Computed values

HgLi2O4Si (space group I-42m)
functional: DFT (r2SCAN)
volume per atom: 11 Å³/atom

Cu2InVSe4 (space group Ama2)
functional: DFT (r2SCAN)
volume per atom: 25 Å³/atom

intermetallic MnRh2Ir8 (space group C2/m)
functional: DFT (r2SCAN)
volume per atom: 14 Å³/atom

calcium silver iron oxide (CaAg3Fe4O12) (space group Im-3)
functional: r²SCAN+U
volume per atom: 11 Å³/atom

cesium lithium neptunium oxide (CsLiNpO3) (space group Cmcm)
functional: r²SCAN+U
volume per atom: 18 Å³/atom

LaIrCuGa2 (space group P4/nmm)
functional: DFT (r2SCAN)
volume per atom: 19 Å³/atom

Sr3Y3MgTe8 (space group R-3m)
functional: r²SCAN+rVV10
volume per atom: 34 Å³/atom

intermetallic Sr3Pd2Ag (space group Pnma)
functional: DFT (r2SCAN)
volume per atom: 29 Å³/atom

Al2Co2Cu2HfTi (space group P-4m2)
functional: DFT (r2SCAN)
volume per atom: 14 Å³/atom

Br6GeMgSn (space group P42nm)
functional: r²SCAN+rVV10
volume per atom: 31 Å³/atom

intermetallic Hf2ZrCo3 (space group P4/mmm)
functional: DFT (r2SCAN)
volume per atom: 16 Å³/atom

Ti5Rh6Ge (space group P2/m)
functional: DFT (r2SCAN)
volume per atom: 15 Å³/atom

TlNiPaS3 (space group Cmcm)
functional: DFT (r2SCAN)
volume per atom: 23 Å³/atom

intermetallic ThRhBi (space group F-43m)
functional: r²SCAN+rVV10
volume per atom: 26 Å³/atom

intermetallic TaNbNiRh (space group P4mm)
functional: DFT (r2SCAN)
volume per atom: 15 Å³/atom

titanium aluminum tin carbide (Ti4AlSnC2) (space group P-6m2)
functional: DFT (r2SCAN)
volume per atom: 14 Å³/atom

intermetallic Zr4Au3In (space group P4/mmm)
functional: DFT (r2SCAN)
volume per atom: 20 Å³/atom

lanthanum actinium plutonium oxide (La2AcPuO8) (space group P2/m)
functional: r²SCAN+U
volume per atom: 15 Å³/atom

SrFe2C2 (space group I4/mmm)
functional: DFT (r2SCAN)
volume per atom: 13 Å³/atom

barium silver indium germanide (BaAgIn2Ge) (space group Imm2)
functional: DFT (r2SCAN)
volume per atom: 26 Å³/atom

C11H13NO4 (space group P-1)
functional: r²SCAN+rVV10
volume per atom: 9 Å³/atom

magnesium cobalt arsenide (Mg2Co3As) (space group R-3m)
functional: DFT (r2SCAN)
volume per atom: 14 Å³/atom

aluminum zirconium nitride (AlZr6N4) (space group Cmcm)
functional: DFT (r2SCAN)
volume per atom: 14 Å³/atom

potassium thallium iridium fluoride (KTlIrF6) (space group P-31c)
functional: DFT (r2SCAN)
volume per atom: 18 Å³/atom

YbCo3 (space group R-3m)
functional: DFT (r2SCAN)
volume per atom: 14 Å³/atom

cesium ruthenium chloride (Cs3Ru2Cl9) (space group P63/mmc)
functional: r²SCAN+rVV10
volume per atom: 28 Å³/atom
experiment: volume = 28.31 Å³/atom (diffraction)

Ag2F8GeK (space group P-1)
functional: DFT (r2SCAN)
volume per atom: 15 Å³/atom

BaLaCuS3 (space group Cmcm)
functional: r²SCAN+rVV10
volume per atom: 25 Å³/atom

sodium calcium uranium sulfide (Na3Ca2US6) (space group C2/m)
functional: DFT (r2SCAN)
volume per atom: 23 Å³/atom

FeO4SiZn (space group Cmcm)
functional: r²SCAN+U
volume per atom: 11 Å³/atom

C14H16N2S2 (space group P21/c)
functional: r²SCAN+rVV10
volume per atom: 9 Å³/atom

strontium manganese plutonium oxide (Sr3Mn2PuO9) (space group P-3m1)
functional: r²SCAN+U
volume per atom: 13 Å³/atom